Computed values

Compound; Symmetry; System; Theory; Result; measured
wurtzite-stannite copper cadmium germanium sulfide; Pmn2_1; Te_S defect (site 2 of 3), 1 of 16 replaced; PBE; "length of lattice vector a 7.842 Å; b-axis length 6.649 Å; unit-cell edge length c 6.420 Å; average bond length at the dopant site (4 nearest neighbors) 2.618 Å; per-atom volume change ΔV/V0 2.481 %"; -
ordered Ta0.5Nb0.5N; Cm; Hf_Ta defect (site 2 of 2), 1 of 8 replaced; PBEsol; "length of lattice vector a 10.65 Å; b-axis length 2.889 Å; unit-cell edge length c 5.778 Å; average bond length at the dopant site (6 nearest neighbors) 2.243 Å; per-atom volume change ΔV/V0 0.464 %"; -
BiAlS3; P3m1; -; PBE+D3(BJ); "length of lattice vector a 3.834 Å; unit-cell edge length c 9.289 Å; density 4.665 g/cm3; mean NN distance 2.431 Å; average spacing between adjacent layers 9.289 Å"; -
Al2B3P5; Cm; Ge_B defect (site 3 of 3), 1 of 9 replaced; PBEsol; "length of lattice vector a 11.79 Å; b-axis length 3.472 Å; unit-cell edge length c 8.568 Å; average bond length at the dopant site (4 nearest neighbors) 2.330 Å; per-atom volume change ΔV/V0 3.390 %"; -
fcc palladium; -; -; PBEsol; "length of lattice vector a 3.877 Å; density 12.13 g/cm3; mean NN distance 2.741 Å; shortest interatomic distance 2.741 Å"; a = 3.89 Å (cubic), density = 12.02 g/cm³ (wrought metal)
β-GaAlO3; -; -; PBE; "length of lattice vector a 12.27 Å; b-axis length 3.023 Å; unit-cell edge length c 5.761 Å; density 4.622 g/cm3; mean NN distance 1.820 Å; β (conventional cell) 103.4 deg"; -
PtPdGeSi; P2_1/m; -; PBE; "length of lattice vector a 5.749 Å; b-axis length 3.600 Å; unit-cell edge length c 6.193 Å"; -
HfSnS4; P-3m1; Zr_Hf defect, 1 of 4 replaced; r2SCAN+D3(BJ); "length of lattice vector a 3.647 Å; unit-cell edge length c 11.78 Å; average bond length at the dopant site (6 nearest neighbors) 2.562 Å; per-atom volume change ΔV/V0 0.238 %"; -
β-AuSe; C2/m; -; PBEsol; "length of lattice vector a 7.813 Å; b-axis length 3.734 Å; unit-cell edge length c 6.454 Å; density 10.34 g/cm3; mean NN distance 2.463 Å; β (conventional cell) 109.6 deg"; a = 8.355, b = 3.663, c = 6.262 Å (X-ray diffraction, on the paper's own axes)
WMo3SeTe7; Pm; -; PBE+D3(BJ); "length of lattice vector a 6.240 Å; b-axis length 3.441 Å; unit-cell edge length c 13.22 Å; density 8.449 g/cm3; mean NN distance 2.702 Å; β (conventional cell) 92.05 deg"; -
CsKTeCl6; F-43m; -; PBE; length of lattice vector a 10.56 Å; -
GaAl2As2Sb; P3m1; -; r2SCAN; "length of lattice vector a 4.132 Å; unit-cell edge length c 10.15 Å"; -
HfZrSe2Te2; P2/m; -; r2SCAN+D3(BJ); "length of lattice vector a 6.581 Å; b-axis length 3.874 Å; unit-cell edge length c 6.690 Å; density 6.658 g/cm3; mean NN distance 2.743 Å; β (conventional cell) 93.04 deg"; -
AlBN2; Cm; -; r2SCAN; "length of lattice vector a 11.30 Å; b-axis length 2.662 Å; unit-cell edge length c 4.871 Å; density 3.156 g/cm3; mean NN distance 1.584 Å; β (conventional cell) 109.0 deg"; -
Fe6PtSi; P4/mmm; -; PBE; "length of lattice vector a 3.760 Å; unit-cell edge length c 6.853 Å; density 9.567 g/cm3; mean NN distance 2.510 Å; mean separation ⟨d⟩ between silicon and its 12 closest neighbors 2.536 Å"; -
Ag4In; P-6m2; -; PBEsol; "length of lattice vector a 2.987 Å; unit-cell edge length c 23.17 Å"; -
TaWS4; P-6m2; vanadium-for-Ta substitution, 1 of 4 replaced; PBE+D3(BJ); "length of lattice vector a 3.209 Å; unit-cell edge length c 11.99 Å; average bond length at the dopant site (6 nearest neighbors) 2.382 Å; per-atom volume change ΔV/V0 -1.461 %"; -
BAlSb2; R3m; -; PBE; "length of lattice vector a 4.048 Å; unit-cell edge length c 20.42 Å"; -
ordered Sc0.8In0.2N; Immm; Hf_Sc defect (site 2 of 2), 25% Hf-doped; r2SCAN; "length of lattice vector a 3.213 Å; b-axis length 4.519 Å; unit-cell edge length c 16.12 Å; average bond length at the dopant site (6 nearest neighbors) 2.237 Å; per-atom volume change ΔV/V0 -0.102 %"; -
WMoSe4; Pmma; I substituting for Se (next to 2 Mo and 1 W), 1 in 16; r2SCAN+D3(BJ); "length of lattice vector a 13.16 Å; b-axis length 3.315 Å; unit-cell edge length c 5.739 Å; average bond length at the dopant site (3 nearest neighbors) 2.785 Å; per-atom volume change ΔV/V0 1.714 %"; -
ZrSn3S8; R-3m; Ga_Sn defect, 8.33% Ga-doped; PBEsol; "length of lattice vector a 7.267 Å; unit-cell edge length c 17.97 Å; average bond length at the dopant site (6 nearest neighbors) 2.490 Å; per-atom volume change ΔV/V0 -1.040 %"; -
A15 Mo3Al; -; Ga_Al defect, 1 of 8 replaced; PBE; "length of lattice vector a 4.965 Å; average bond length at the dopant site (12 nearest neighbors) 2.778 Å; per-atom volume change ΔV/V0 -0.013 %"; -
TiSiN2O; Cc; -; PBEsol; "length of lattice vector a 9.553 Å; b-axis length 5.807 Å; unit-cell edge length c 5.089 Å; density 2.823 g/cm3; mean NN distance 1.711 Å; β (conventional cell) 90.11 deg"; -
hafnium orthosilicate (HfSiO4); P6_3mc; -; r2SCAN; "length of lattice vector a 5.802 Å; unit-cell edge length c 9.446 Å; density 3.263 g/cm3; mean NN distance 1.671 Å; shortest interatomic distance 1.618 Å"; HfSiO4 (hafnon, I41/amd): density = 6.97 g/cm³ (calculated from X-ray cell, synthetic)